[r2SCAN] Sr4CoO5 [Pmmm]: maximum local moment m_max = 2.33 μB, spontaneous magnetization = 0.00 T, energy advantage of parallel spin alignment over the best alternative arrangement = -23 meV per magnetic atom
[r2SCAN] LaAuGe [P-6m2]: bulk modulus B_0 = 87 GPa
[r2SCAN+U] BaMnIrO6 [P312]: ρ_calc = 6.13 g/cc, decomposition energy (negative if stable) = -24 meV atom⁻¹
[r2SCAN] γ-triphosphorus pentanitride: volume = 9.7 Å³ per atom; vs measured: volume 9.25 Å³/atom (diffraction)
[HSEsol] Tl2CdSiTe4 [I-42m]: calculated E_g^dir = 0.93 eV, calculated electronic band gap E_g with SOC included = 0.70 eV, ρ_calc = 7.17 g/cc, decomposition energy (negative if stable) = -14 meV atom⁻¹; vs measured: density 7.075 g/cm³ (tetragonal, X-ray density)
[r2SCAN+rVV10] CoMnSe2 [P-4m2]: volume = 22.6 Å³ per atom
[r2SCAN+U] AgCuVF8 [P-1]: ρ_calc = 4.17 g/cc, decomposition energy (negative if stable) = 56 meV atom⁻¹
[PBE] DyPdPtIn [P4/nmm]: enthalpy of formation = -0.87 eV/atom